Relaxed structures from a DFT study of interstitial Mn in SnO (P4/nmm)

They can include metastable forms and reference structures, such as a clean host or a free molecule. Learned potentials proposed many of the starting structures, and made any amorphous part.

A periodic cell (MnO50Sn50, atomic moments summing to 1.9 μB), relaxed in r2SCAN+rVV10 with forces of up to 0.15 eV/Å left:
101
Lattice="0 -11.3837 4.7668 -7.5891 3.7946 9.5336 -11.3837 3.7946 -4.7668" pbc="T T T"
Sn -12.325 -0.967 -1.163
Sn -12.342 2.83 -1.153
Sn -8.539 2.824 -1.172
Sn -8.538 -1.036 -1.088
O -12.318 -2.852 0.033
O -4.759 -2.834 0.046
O -10.439 -0.971 0.031
O -6.64 -0.965 0.035
O -2.845 -0.954 -0.004
O -12.33 0.935 -0.006
O -8.543 0.923 -0.033
O -4.752 0.937 0.009
O -10.432 2.837 -0.016
O -14.222 2.853 0.013
Mn -8.533 -4.748 0.124
O -10.419 -4.758 0.305
O -6.648 -4.741 0.319
O -8.536 -2.863 0.314
Sn -14.227 0.942 1.149
Sn -10.432 0.958 1.145
Sn -6.657 0.962 1.149
Sn -14.227 4.776 1.126
Sn -2.819 -2.849 1.152
Sn -2.861 0.938 1.161
Sn -10.542 -6.767 1.33
Sn -6.517 -6.755 1.328
Sn -10.544 -2.741 1.326
Sn -6.527 -2.728 1.338
Sn -12.333 -0.923 3.525
Sn -8.565 2.836 3.53
Sn -16.123 2.896 3.481
Sn -12.309 2.889 3.529
Sn -4.719 -8.567 3.604
Sn -12.31 -4.761 3.566
Sn -8.533 -4.734 3.646
Sn -4.734 -4.745 3.61
Sn -8.545 -0.934 3.604
Sn -4.725 -0.93 3.618
Sn -0.862 -8.551 3.683
O -14.212 -0.936 4.633
O -16.131 1.005 4.604
O -6.656 2.832 4.646
O -14.226 2.891 4.638
O -6.644 -8.553 4.743
O -2.82 -8.557 4.749
O -4.741 -6.663 4.749
O -8.537 -6.643 4.748
O -14.218 -4.755 4.671
O -12.323 -2.838 4.674
O -10.455 -0.929 4.731
O -12.323 0.98 4.658
O -8.563 0.962 4.74
O -4.736 0.97 4.744
O -10.439 2.866 4.721
O -16.119 4.774 4.701
O -12.321 4.769 4.73
O -0.932 -10.451 4.809
O -12.324 -6.645 4.75
O -2.845 -4.76 4.761
O -10.432 -4.735 4.762
O -6.635 -4.74 4.771
O -8.544 -2.83 4.77
O -4.737 -2.841 4.756
O -6.638 -0.923 4.752
O -18.024 6.649 4.792
Sn -14.211 -2.864 5.813
Sn -14.223 0.996 5.8
Sn -6.642 -6.658 5.9
Sn -2.862 -6.659 5.912
Sn -10.436 -6.642 5.908
Sn -10.468 -2.816 5.888
Sn -6.635 -2.822 5.91
Sn -10.464 0.973 5.874
Sn -6.647 0.987 5.873
Sn -18.001 4.706 5.871
Sn -14.229 4.72 5.867
Sn -16.137 -0.933 7.165
Sn -4.741 -8.554 8.282
Sn -12.335 -4.71 8.348
Sn -8.559 -4.726 8.255
Sn -4.746 -4.731 8.261
Sn -8.576 -0.897 8.29
Sn -16.122 -4.646 8.435
Sn -12.421 -0.933 8.444
Sn -12.337 2.835 8.376
Sn -8.533 2.862 8.366
O -4.744 -6.666 9.386
O -8.565 -6.625 9.406
O -6.676 -4.721 9.374
O -8.556 -2.806 9.403
O -6.639 -0.906 9.395
O -10.425 -4.712 9.484
O -10.455 -0.927 9.487
O -8.532 0.957 9.516
O -14.213 -4.723 9.556
O -12.336 -2.834 9.568
O -16.116 -2.839 9.848
Sn -6.664 -2.795 10.547
Sn -10.418 -6.617 10.631
Sn -6.668 -6.648 10.559
Sn -10.386 -2.831 10.64

A periodic cell (MnO24Sn24, charge +1, net moment 2 μB), relaxed in HSE06:
49
Lattice="7.5891 -3.7946 4.7668 3.7946 7.5891 -4.7668 -3.7946 7.5891 4.7668" pbc="T T T"
Sn 2.871 10.435 -1.184
Sn 6.635 6.619 -1.091
Sn 2.844 6.531 -1.017
O 0.989 10.471 -0.108
O 8.516 2.859 -0.002
O 8.563 6.635 0.038
O 2.826 8.514 -0.004
O 4.724 10.406 0.032
O 10.431 4.712 0.059
O 6.627 4.754 0.099
O 0.941 6.634 0.107
O 4.724 6.611 0.09
O 6.612 8.518 0.05
Mn 2.836 2.824 0.233
O 2.865 0.953 0.369
O 0.96 2.806 0.369
O 4.722 2.842 0.351
O 2.819 4.703 0.362
Sn 0.951 8.574 1.044
Sn 1.013 12.383 1.065
Sn 8.555 4.741 1.186
Sn 4.716 8.549 1.183
Sn 0.826 0.787 1.324
Sn 4.873 0.83 1.36
Sn 0.818 4.844 1.361
Sn 4.848 4.851 1.353
Sn -0.941 10.449 2.445
Sn 6.656 6.664 3.54
Sn 2.796 2.788 3.636
Sn 6.679 2.8 3.612
Sn 2.802 6.671 3.611
Sn 6.637 10.475 3.559
Sn 6.723 -0.972 3.749
Sn -0.914 6.768 3.686
Sn 2.755 10.46 3.74
O 4.715 6.646 4.649
O 6.659 8.585 4.65
O 4.739 2.792 4.659
O 2.792 4.731 4.674
O 6.653 4.722 4.651
O -0.895 4.786 4.684
O -2.842 6.69 4.707
O 6.675 0.944 4.826
O 0.975 6.685 4.845
O 2.85 8.553 4.836
Sn 4.709 4.701 5.81
Sn 4.783 8.553 5.798
Sn 4.735 0.958 5.911
Sn 0.943 4.736 5.891

A periodic cell (MnO24Sn24, charge +3, net moment 2 μB), relaxed in HSE06:
49
Lattice="7.5891 -3.7946 4.7668 3.7946 7.5891 -4.7668 -3.7946 7.5891 4.7668" pbc="T T T"
Sn 6.621 6.294 -1.155
Sn 2.888 6.54 -1.144
Sn 2.856 10.467 -1.131
Sn 2.836 2.736 -1.002
O 2.968 8.487 -0.065
O 4.843 2.691 -0.005
O 0.815 2.838 0.007
O 2.887 4.611 0.038
O 6.687 4.569 -0.017
O 4.831 6.48 0.005
O 1.002 6.553 -0.044
O 8.402 6.609 -0.008
O 1.027 10.385 0.039
O 0.835 14.308 0.051
O 2.766 0.988 0.47
Sn 4.826 8.514 0.991
Sn 0.579 0.973 1.125
Sn 0.912 4.731 1.138
Sn 1.049 8.478 1.141
Sn 0.946 12.316 1.126
Sn 5.082 0.938 1.176
Sn 4.758 4.629 1.161
Sn 8.524 4.665 1.152
Mn 2.81 0.971 2.387
Sn 6.552 -0.897 3.609
Sn 6.642 2.845 3.649
Sn 6.729 6.548 3.602
Sn 2.934 6.662 3.61
Sn 2.947 10.31 3.591
Sn 6.638 10.378 3.552
Sn 2.817 3.196 3.655
Sn -0.98 6.754 3.766
O 2.77 0.988 4.301
O 6.516 -2.798 4.671
O 4.651 2.939 4.741
O 4.862 6.59 4.739
O 6.747 8.472 4.674
O 6.542 0.977 4.804
O 0.964 2.982 4.77
O 6.724 4.659 4.813
O -0.979 4.844 4.77
O 2.832 4.882 4.833
O 0.973 6.765 4.777
O 3.014 8.471 4.813
O 4.832 10.345 4.778
Sn 4.617 0.962 5.791
Sn 0.913 4.828 5.93
Sn 4.943 8.47 5.909
Sn 4.833 4.771 5.954

A periodic cell (MnO24Sn24, charge +3, net moment 4 μB), relaxed in HSE06:
49
Lattice="7.5891 -3.7946 4.7668 3.7946 7.5891 -4.7668 -3.7946 7.5891 4.7668" pbc="T T T"
Sn 2.833 2.752 -1.072
Sn 2.901 6.529 -1.132
Sn 2.881 10.461 -1.126
Sn 6.622 6.298 -1.037
O 4.854 2.703 -0.065
O 0.782 2.865 -0.052
O 2.978 8.47 -0.072
O 6.714 4.558 0.041
O 1.017 6.556 -0.034
O 1.051 10.374 0.033
O 0.804 14.29 -0.008
O 2.877 4.58 0.051
O 4.812 6.446 0.07
O 8.425 6.625 0.052
O 2.731 0.993 0.268
Sn 0.563 0.981 1.008
Sn 5.112 0.939 1.074
Sn 0.912 4.719 1.134
Sn 1.07 8.476 1.137
Sn 4.797 8.506 1.063
Sn 0.954 12.32 1.113
Sn 4.727 4.584 1.191
Sn 8.565 4.644 1.164
Mn 2.811 0.978 2.379
Sn 6.617 10.348 3.516
Sn 6.516 -0.852 3.585
Sn 6.744 6.534 3.599
Sn 2.946 6.615 3.588
Sn 2.97 10.342 3.566
Sn 6.642 2.852 3.664
Sn -0.988 6.745 3.695
Sn 2.794 3.196 3.783
O 2.772 1.011 4.52
O 6.492 -2.801 4.578
O 4.865 6.56 4.725
O 0.969 6.766 4.726
O 6.746 8.44 4.665
O 3.04 8.459 4.732
O 6.537 1.007 4.801
O 4.666 2.978 4.79
O 6.749 4.669 4.83
O -0.987 4.871 4.761
O 4.847 10.333 4.774
O 0.928 2.993 4.853
O 2.817 4.9 4.913
Sn 4.64 0.98 5.863
Sn 4.945 8.459 5.885
Sn 4.86 4.793 5.987
Sn 0.865 4.871 5.958

A periodic cell (MnO24Sn24, charge -1, net moment 4 μB), relaxed in HSE06 with forces of up to 0.27 eV/Å left:
49
Lattice="7.5891 -3.7946 4.7668 3.7946 7.5891 -4.7668 -3.7946 7.5891 4.7668" pbc="T T T"
Sn 2.864 10.462 -1.181
Sn 6.683 6.638 -1.129
Sn 2.838 6.492 -0.997
O 1.03 10.472 -0.077
O 10.363 4.668 0.013
O 4.798 6.616 0.024
O 2.832 8.466 0.009
O 6.629 8.554 0.033
O 4.708 10.373 0.024
O 8.481 2.815 0.079
O 6.696 4.798 0.058
O 0.903 6.66 0.093
Mn 2.827 2.832 0.279
O 2.847 0.791 0.436
O 0.786 2.805 0.394
O 4.885 2.857 0.386
O 2.831 4.877 0.453
Sn 0.96 8.58 1.076
Sn 8.56 4.747 1.189
Sn 4.728 8.529 1.162
Sn 0.979 12.376 1.168
Sn 0.802 0.758 1.299
Sn 0.784 4.867 1.346
Sn 4.882 4.866 1.326
Sn 4.882 0.813 1.351
Sn -0.921 10.45 2.484
Sn 6.602 10.434 3.542
Sn 2.792 2.802 3.606
Sn 6.676 2.842 3.574
Sn 2.81 6.65 3.582
Sn 6.661 6.656 3.585
Sn -0.948 6.794 3.697
Sn 6.736 -0.977 3.756
Sn 2.763 10.445 3.772
O 4.732 2.799 4.556
O 2.725 4.71 4.592
O 4.695 6.6 4.646
O -2.913 6.687 4.634
O 6.658 4.725 4.676
O -0.857 4.804 4.654
O 6.632 8.56 4.687
O 4.806 -0.91 4.84
O 6.66 1.009 4.769
O 1.014 6.697 4.817
O 2.882 8.506 4.814
Sn 0.949 4.748 5.85
Sn 4.772 8.498 5.839
Sn 4.752 1.019 5.874
Sn 4.743 4.723 5.906

A periodic cell (MnO24Sn24, charge +2, net moment 5 μB), relaxed in HSE06:
49
Lattice="7.5891 -3.7946 4.7668 3.7946 7.5891 -4.7668 -3.7946 7.5891 4.7668" pbc="T T T"
Sn 2.834 2.755 -1.083
Sn 2.911 6.523 -1.134
Sn 2.887 10.463 -1.134
Sn 6.625 6.31 -1.02
O 4.868 2.708 -0.091
O 0.783 2.862 -0.065
O 2.989 8.472 -0.09
O 1.035 6.564 -0.028
O 1.067 10.374 0.033
O 0.798 14.283 -0.026
O 2.867 4.574 0.058
O 6.729 4.561 0.051
O 4.817 6.442 0.091
O 8.436 6.63 0.064
O 2.719 0.99 0.269
Sn 0.565 0.977 0.998
Sn 5.097 0.946 1.066
Sn 0.905 4.716 1.134
Sn 1.09 8.476 1.146
Sn 4.788 8.503 1.08
Sn 0.948 12.323 1.105
Sn 4.724 4.571 1.193
Sn 8.577 4.645 1.167
Mn 2.807 0.972 2.381
Sn 6.612 10.353 3.509
Sn 6.517 -0.853 3.578
Sn 6.747 6.515 3.604
Sn 2.944 6.615 3.586
Sn 2.981 10.349 3.568
Sn 6.655 2.868 3.671
Sn -0.988 6.751 3.682
Sn 2.786 3.187 3.79
O 2.764 1.007 4.54
O 6.484 -2.806 4.565
O 4.86 6.553 4.716
O 0.973 6.773 4.705
O 6.732 8.431 4.652
O 3.036 8.464 4.733
O 6.531 1.015 4.796
O 4.67 2.976 4.785
O -0.992 4.883 4.752
O 4.857 10.329 4.79
O 0.919 2.987 4.87
O 6.751 4.676 4.876
O 2.797 4.899 4.909
Sn 4.649 0.986 5.868
Sn 4.937 8.446 5.885
Sn 4.838 4.79 5.995
Sn 0.859 4.88 5.954

A periodic cell (MnO24Sn24, charge +3, net moment 4 μB), relaxed in HSE06 with forces of up to 0.16 eV/Å left:
49
Lattice="7.5891 -3.7946 4.7668 3.7946 7.5891 -4.7668 -3.7946 7.5891 4.7668" pbc="T T T"
Sn 2.829 2.88 -1.419
Sn 2.856 6.646 -1.142
Sn 6.667 6.691 -1.147
Sn 2.858 10.437 -1.141
O 2.853 0.978 0.036
O 4.683 2.835 0.036
O 1.021 2.851 -0.004
O 2.864 4.697 -0.012
O 6.647 4.766 -0.03
O 0.937 6.66 -0.039
O 4.747 6.666 0.002
O 2.852 8.542 -0.005
O 0.936 10.432 -0.045
O 0.916 14.205 -0.037
O 6.641 8.549 0.091
O 4.745 10.441 0.081
Sn 0.817 0.807 1.112
Sn 4.884 0.825 1.127
Sn 8.541 4.742 1.117
Sn 0.845 4.875 1.113
Sn 4.863 4.86 1.122
Sn 0.954 8.558 1.101
Sn 0.941 12.313 1.089
Sn 4.696 8.525 1.192
Mn 2.837 2.813 1.27
Sn 6.645 -0.94 3.631
Sn 6.594 2.874 3.6
Sn -0.941 6.65 3.641
Sn 2.881 6.583 3.616
Sn 6.627 6.623 3.607
Sn 2.822 10.431 3.628
Sn 6.593 10.4 3.57
Sn 2.845 2.844 3.895
O 6.631 -2.855 4.721
O 6.639 4.738 4.749
O 2.874 8.511 4.736
O 6.631 8.524 4.712
O 4.727 10.434 4.746
O 4.747 -0.936 4.766
O 6.64 0.967 4.754
O 4.74 2.845 4.847
O -0.949 4.748 4.77
O 0.972 6.614 4.763
O 4.746 6.625 4.766
O 2.864 4.727 4.856
Sn 4.79 4.769 5.942
Sn 4.769 8.545 5.863
Sn 4.772 0.911 5.962
Sn 0.905 4.759 5.96

A periodic cell (MnO24Sn24, charge +1, net moment 4 μB), relaxed in HSE06 with forces of up to 0.22 eV/Å left:
49
Lattice="7.5891 -3.7946 4.7668 3.7946 7.5891 -4.7668 -3.7946 7.5891 4.7668" pbc="T T T"
Sn 2.871 10.435 -1.176
Sn 6.632 6.626 -1.096
Sn 2.846 6.534 -1.02
O 0.987 10.466 -0.101
O 8.517 2.861 -0.007
O 8.559 6.635 0.031
O 2.833 8.513 -0.001
O 6.614 8.526 0.046
O 4.732 10.411 0.033
O 10.434 4.715 0.053
O 6.627 4.752 0.087
O 0.943 6.631 0.102
O 4.729 6.615 0.088
Mn 2.838 2.828 0.267
O 4.718 2.841 0.34
O 2.859 0.955 0.36
O 0.964 2.812 0.356
O 2.828 4.703 0.354
Sn 0.953 8.573 1.042
Sn 1.004 12.378 1.071
Sn 8.555 4.744 1.18
Sn 4.721 8.551 1.185
Sn 0.827 0.796 1.326
Sn 4.853 4.851 1.349
Sn 4.871 0.829 1.352
Sn 0.815 4.845 1.355
Sn -0.945 10.439 2.455
Sn 6.656 6.66 3.549
Sn 2.796 2.793 3.621
Sn 6.672 2.806 3.616
Sn 2.806 6.663 3.614
Sn 6.642 10.468 3.563
Sn 6.717 -0.971 3.745
Sn -0.923 6.761 3.683
Sn 2.761 10.455 3.736
O 4.733 2.793 4.665
O 2.795 4.73 4.681
O 6.655 4.72 4.66
O -0.899 4.784 4.691
O 4.718 6.648 4.657
O -2.844 6.691 4.719
O 6.661 8.58 4.656
O 6.671 0.944 4.823
O 0.968 6.683 4.841
O 2.847 8.548 4.834
Sn 4.715 4.702 5.814
Sn 4.785 8.555 5.794
Sn 4.733 0.955 5.914
Sn 0.943 4.737 5.894

A periodic cell (MnO24Sn24, net moment 3 μB), relaxed in HSE06 with forces of up to 0.14 eV/Å left:
49
Lattice="7.5891 -3.7946 4.7668 3.7946 7.5891 -4.7668 -3.7946 7.5891 4.7668" pbc="T T T"
Sn 2.857 10.446 -1.188
Sn 6.64 6.639 -1.115
Sn 2.837 6.512 -1.019
O 1.005 10.473 -0.083
O 8.491 2.856 0.031
O 2.817 8.502 -0.016
O 4.708 10.389 0.032
O 10.415 4.711 0.052
O 6.627 4.773 0.081
O 0.944 6.622 0.111
O 4.725 6.611 0.073
O 6.606 8.526 0.071
Mn 2.844 2.825 0.225
O 0.966 2.8 0.349
O 2.876 0.954 0.366
O 4.73 2.846 0.358
O 2.828 4.705 0.383
Sn 0.957 8.572 1.064
Sn 8.551 4.747 1.182
Sn 4.703 8.548 1.179
Sn 1.016 12.393 1.151
Sn 0.832 0.772 1.306
Sn 4.874 0.819 1.35
Sn 0.809 4.84 1.355
Sn 4.859 4.86 1.353
Sn -0.938 10.439 2.451
Sn 6.638 10.457 3.548
Sn 2.8 2.798 3.641
Sn 6.667 2.813 3.605
Sn 2.811 6.646 3.609
Sn 6.66 6.671 3.591
Sn -0.927 6.772 3.645
Sn 6.729 -0.982 3.733
Sn 2.76 10.46 3.744
O 4.749 2.763 4.622
O -0.869 4.788 4.632
O -2.844 6.722 4.645
O 2.754 4.73 4.656
O 6.671 4.713 4.67
O 4.705 6.646 4.662
O 6.651 8.596 4.694
O 4.777 -0.945 4.804
O 6.686 0.935 4.803
O 0.968 6.696 4.828
O 2.847 8.547 4.823
Sn 4.772 8.541 5.829
Sn 4.742 0.973 5.899
Sn 0.928 4.741 5.862
Sn 4.743 4.719 5.918

A periodic cell (MnO24Sn24, net moment 5 μB), relaxed in HSE06:
49
Lattice="7.5891 -3.7946 4.7668 3.7946 7.5891 -4.7668 -3.7946 7.5891 4.7668" pbc="T T T"
Sn 2.854 10.432 -1.187
Sn 2.85 6.501 -1.076
Sn 6.63 6.622 -1.111
O 2.871 8.495 -0.091
O 1.008 10.449 -0.059
O 10.444 4.721 0.034
O 0.949 6.593 0.015
O 8.555 6.629 0.02
O 6.604 8.517 0.047
O 4.715 10.423 0.031
O 6.621 4.749 0.062
O 4.735 6.6 0.069
Mn 2.838 2.831 0.276
O 4.721 2.846 0.343
O 2.859 0.956 0.386
O 0.961 2.824 0.366
O 2.84 4.707 0.366
Sn 8.547 4.721 1.136
Sn 1.006 8.528 1.119
Sn 4.692 8.535 1.148
Sn 1.009 12.37 1.102
Sn 0.821 0.793 1.324
Sn 4.897 0.835 1.329
Sn 0.819 4.869 1.336
Sn 4.861 4.851 1.347
Sn -0.929 10.443 2.48
Sn 6.655 2.83 3.61
Sn 6.653 6.649 3.618
Sn 2.831 6.66 3.602
Sn 6.641 10.453 3.557
Sn 6.733 -0.956 3.732
Sn 2.806 2.812 3.666
Sn -0.927 6.783 3.68
Sn 2.744 10.452 3.676
O 4.718 2.803 4.717
O 2.795 4.731 4.721
O 6.658 4.714 4.729
O -0.906 4.792 4.678
O -2.842 6.693 4.728
O 4.717 6.652 4.711
O 6.66 8.591 4.699
O 4.719 10.481 4.672
O 6.652 0.947 4.821
O 0.966 6.679 4.824
O 2.816 8.554 4.753
Sn 4.726 0.948 5.918
Sn 0.927 4.745 5.885
Sn 4.718 4.719 5.883
Sn 4.757 8.59 5.872

A periodic cell (MnO24Sn24, net moment 1 μB), relaxed in HSE06 with forces of up to 0.13 eV/Å left:
49
Lattice="7.5891 -3.7946 4.7668 3.7946 7.5891 -4.7668 -3.7946 7.5891 4.7668" pbc="T T T"
Sn 2.859 10.429 -1.193
Sn 2.852 6.487 -1.062
Sn 6.631 6.619 -1.105
O 2.873 8.488 -0.099
O 1.015 10.45 -0.07
O 10.446 4.72 0.04
O 0.947 6.586 0.018
O 8.559 6.626 0.019
O 6.604 8.514 0.048
O 4.714 10.419 0.028
O 6.62 4.752 0.074
O 4.738 6.594 0.076
Mn 2.839 2.834 0.215
O 2.862 0.957 0.404
O 0.958 2.823 0.387
O 4.727 2.851 0.369
O 2.839 4.713 0.399
Sn 8.55 4.721 1.139
Sn 1.002 8.529 1.105
Sn 4.69 8.533 1.145
Sn 1.013 12.368 1.09
Sn 0.824 0.795 1.332
Sn 4.896 0.842 1.341
Sn 0.818 4.865 1.348
Sn 4.859 4.848 1.364
Sn -0.929 10.457 2.459
Sn 6.656 2.824 3.609
Sn 2.822 6.66 3.601
Sn 6.652 6.652 3.616
Sn 6.639 10.457 3.558
Sn 6.743 -0.957 3.739
Sn 2.807 2.81 3.662
Sn -0.921 6.791 3.691
Sn 2.734 10.459 3.688
O 4.719 2.797 4.713
O 2.79 4.728 4.713
O 6.657 4.712 4.713
O -0.901 4.795 4.671
O -2.84 6.697 4.729
O 4.71 6.654 4.699
O 2.807 8.558 4.749
O 6.658 8.595 4.695
O 4.714 10.486 4.668
O 6.653 0.944 4.824
O 0.968 6.681 4.834
Sn 4.728 0.945 5.915
Sn 0.928 4.743 5.883
Sn 4.719 4.721 5.867
Sn 4.75 8.59 5.858

A periodic cell (MnO24Sn24, charge +2, net moment 5 μB), relaxed in DD-RSH-CAM with forces of up to 0.12 eV/Å left:
49
Lattice="7.5891 -3.7946 4.7668 3.7946 7.5891 -4.7668 -3.7946 7.5891 4.7668" pbc="T T T"
Sn 2.833 2.759 -1.083
Sn 2.908 6.523 -1.115
Sn 2.891 10.463 -1.115
Sn 6.627 6.313 -0.988
O 4.869 2.711 -0.093
O 0.775 2.86 -0.074
O 2.991 8.473 -0.083
O 6.733 4.563 0.048
O 1.034 6.567 -0.021
O 1.067 10.381 0.029
O 0.795 14.276 -0.044
O 2.861 4.568 0.059
O 4.814 6.436 0.096
O 8.441 6.626 0.069
O 2.712 0.987 0.22
Sn 5.096 0.945 1.037
Sn 0.577 0.972 0.956
Sn 8.577 4.641 1.148
Sn 0.9 4.711 1.114
Sn 1.091 8.484 1.132
Sn 4.786 8.504 1.082
Sn 0.948 12.328 1.086
Sn 4.715 4.57 1.176
Mn 2.805 0.973 2.381
Sn 6.608 10.347 3.52
Sn 6.511 -0.856 3.596
Sn 6.746 6.521 3.618
Sn 2.946 6.611 3.604
Sn 2.975 10.353 3.581
Sn 6.654 2.871 3.691
Sn -0.982 6.745 3.682
Sn 2.795 3.178 3.831
O 6.483 -2.812 4.57
O 2.768 1.011 4.586
O 4.862 6.556 4.719
O 0.978 6.769 4.702
O 6.724 8.431 4.657
O 3.032 8.465 4.727
O 6.526 1.015 4.791
O 4.681 2.981 4.8
O -0.992 4.889 4.754
O 4.853 10.327 4.782
O 0.92 2.991 4.875
O 6.755 4.686 4.874
O 2.801 4.898 4.907
Sn 4.657 0.982 5.866
Sn 0.859 4.883 5.935
Sn 4.93 8.45 5.869
Sn 4.849 4.794 5.982

A periodic cell (MnO24Sn24, charge +1, net moment 2 μB), relaxed in DD-RSH-CAM with forces of up to 0.18 eV/Å left:
49
Lattice="7.5891 -3.7946 4.7668 3.7946 7.5891 -4.7668 -3.7946 7.5891 4.7668" pbc="T T T"
Sn 2.872 10.438 -1.178
Sn 6.636 6.617 -1.07
Sn 2.848 6.52 -0.994
O 0.999 10.469 -0.128
O 8.51 2.85 -0.003
O 8.565 6.632 0.041
O 2.818 8.511 -0.006
O 6.612 8.522 0.043
O 4.724 10.408 0.02
O 10.432 4.711 0.067
O 6.624 4.752 0.104
O 0.94 6.636 0.109
O 4.727 6.607 0.097
Mn 2.837 2.824 0.27
O 2.866 0.952 0.399
O 0.96 2.807 0.395
O 4.723 2.84 0.377
O 2.818 4.703 0.394
Sn 0.943 8.58 1.018
Sn 1.008 12.377 1.032
Sn 4.713 8.552 1.149
Sn 8.554 4.736 1.162
Sn 0.822 0.786 1.324
Sn 4.853 4.853 1.35
Sn 4.882 0.821 1.356
Sn 0.81 4.853 1.358
Sn -0.948 10.444 2.409
Sn 6.676 2.797 3.622
Sn 2.799 6.667 3.621
Sn 6.659 6.667 3.557
Sn 6.642 10.48 3.576
Sn 2.798 2.791 3.657
Sn -0.914 6.779 3.709
Sn 6.73 -0.972 3.774
Sn 2.746 10.459 3.764
O 6.658 4.714 4.627
O 4.708 6.651 4.622
O 6.657 8.594 4.631
O 4.737 2.795 4.659
O 2.794 4.728 4.673
O -0.897 4.79 4.683
O -2.841 6.694 4.718
O 6.676 0.946 4.83
O 0.978 6.687 4.846
O 2.851 8.551 4.838
Sn 4.721 4.713 5.774
Sn 4.789 8.545 5.77
Sn 4.734 0.956 5.888
Sn 0.941 4.736 5.865

A periodic cell (MnO24Sn24, net moment 1 μB), relaxed in DD-RSH-CAM with forces of up to 0.25 eV/Å left:
49
Lattice="7.5891 -3.7946 4.7668 3.7946 7.5891 -4.7668 -3.7946 7.5891 4.7668" pbc="T T T"
Sn 2.861 10.426 -1.181
Sn 6.633 6.616 -1.079
Sn 2.853 6.479 -1.039
O 2.871 8.485 -0.095
O 1.023 10.452 -0.091
O 10.447 4.716 0.049
O 0.945 6.585 0.024
O 8.561 6.622 0.028
O 6.604 8.516 0.045
O 4.716 10.417 0.018
O 6.619 4.752 0.083
O 4.738 6.591 0.083
Mn 2.839 2.833 0.259
O 2.867 0.957 0.418
O 0.96 2.818 0.403
O 4.724 2.854 0.387
O 2.834 4.709 0.421
Sn 8.549 4.717 1.124
Sn 0.999 8.535 1.073
Sn 4.688 8.535 1.12
Sn 1.013 12.367 1.053
Sn 0.822 0.786 1.326
Sn 4.901 0.832 1.334
Sn 0.812 4.871 1.344
Sn 4.862 4.853 1.359
Sn -0.934 10.467 2.437
Sn 6.658 2.82 3.628
Sn 2.818 6.662 3.615
Sn 6.653 6.655 3.632
Sn 6.639 10.464 3.573
Sn 2.809 2.806 3.684
Sn -0.918 6.798 3.706
Sn 2.721 10.462 3.709
Sn 6.747 -0.96 3.764
O 4.715 2.797 4.711
O 2.79 4.721 4.708
O 6.657 4.708 4.694
O -0.899 4.797 4.671
O -2.833 6.699 4.729
O 4.7 6.658 4.676
O 6.658 8.604 4.671
O 4.709 10.486 4.667
O 6.655 0.942 4.829
O 0.972 6.681 4.836
O 2.805 8.562 4.754
Sn 4.723 4.728 5.829
Sn 4.754 8.592 5.821
Sn 4.728 0.946 5.894
Sn 0.928 4.741 5.858

A periodic cell (MnO24Sn24, charge +3, net moment 2 μB), relaxed in DD-RSH-CAM with forces of up to 0.14 eV/Å left:
49
Lattice="7.5891 -3.7946 4.7668 3.7946 7.5891 -4.7668 -3.7946 7.5891 4.7668" pbc="T T T"
Sn 6.626 6.273 -1.11
Sn 2.884 6.528 -1.121
Sn 2.866 10.479 -1.115
Sn 2.828 2.731 -0.984
O 2.978 8.486 -0.077
O 4.847 2.696 -0.014
O 0.8 2.837 0.002
O 2.878 4.598 0.049
O 6.694 4.56 0.019
O 4.823 6.467 0.011
O 1.004 6.558 -0.035
O 8.413 6.604 0.007
O 1.031 10.385 0.029
O 0.821 14.3 0.031
O 2.762 0.988 0.462
Sn 4.828 8.513 0.976
Sn 5.108 0.938 1.136
Sn 0.555 0.962 1.084
Sn 0.894 4.726 1.121
Sn 8.542 4.658 1.141
Sn 1.063 8.487 1.118
Sn 0.938 12.315 1.106
Sn 4.745 4.622 1.158
Mn 2.8 0.975 2.39
Sn 6.545 -0.9 3.61
Sn 6.727 6.546 3.622
Sn 2.939 6.642 3.62
Sn 2.948 10.332 3.597
Sn 6.63 10.363 3.551
Sn 6.647 2.861 3.667
Sn 2.823 3.219 3.701
Sn -0.98 6.751 3.778
O 2.774 0.994 4.319
O 6.504 -2.808 4.643
O 4.862 6.587 4.743
O 6.736 8.466 4.671
O 6.534 0.983 4.779
O 0.962 2.991 4.785
O 4.662 2.955 4.751
O 6.735 4.668 4.825
O -0.981 4.855 4.785
O 0.98 6.761 4.769
O 3.025 8.471 4.767
O 4.831 10.345 4.769
O 2.838 4.894 4.864
Sn 4.627 0.967 5.779
Sn 0.91 4.837 5.932
Sn 4.934 8.474 5.877
Sn 4.848 4.777 5.954

A periodic cell (MnO24Sn24, charge +3, net moment 4 μB), relaxed in DD-RSH-CAM:
49
Lattice="7.5891 -3.7946 4.7668 3.7946 7.5891 -4.7668 -3.7946 7.5891 4.7668" pbc="T T T"
Sn 2.833 2.758 -1.076
Sn 2.9 6.533 -1.113
Sn 2.888 10.458 -1.11
Sn 6.626 6.304 -0.994
O 4.859 2.713 -0.078
O 0.775 2.862 -0.068
O 2.981 8.471 -0.068
O 2.871 4.574 0.049
O 6.722 4.558 0.046
O 1.018 6.562 -0.027
O 1.054 10.38 0.026
O 0.798 14.282 -0.036
O 4.806 6.441 0.079
O 8.434 6.62 0.068
O 2.727 0.989 0.21
Sn 5.104 0.938 1.031
Sn 0.578 0.975 0.956
Sn 0.91 4.713 1.11
Sn 1.072 8.483 1.121
Sn 4.789 8.506 1.073
Sn 0.954 12.327 1.089
Sn 4.716 4.579 1.178
Sn 8.572 4.638 1.154
Mn 2.805 0.978 2.382
Sn 6.606 10.338 3.526
Sn 6.505 -0.854 3.599
Sn 6.742 6.538 3.617
Sn 2.95 6.606 3.603
Sn 2.973 10.351 3.575
Sn 6.644 2.857 3.685
Sn -0.983 6.738 3.689
Sn 2.801 3.183 3.836
O 6.489 -2.81 4.578
O 2.779 1.017 4.584
O 4.862 6.562 4.73
O 0.974 6.759 4.712
O 6.735 8.439 4.672
O 3.037 8.46 4.723
O 6.533 1.007 4.793
O 4.679 2.985 4.811
O 6.754 4.682 4.833
O -0.985 4.878 4.759
O 4.843 10.33 4.774
O 0.925 2.995 4.865
O 2.817 4.899 4.919
Sn 4.652 0.977 5.867
Sn 0.859 4.877 5.941
Sn 4.934 8.46 5.87
Sn 4.868 4.799 5.977
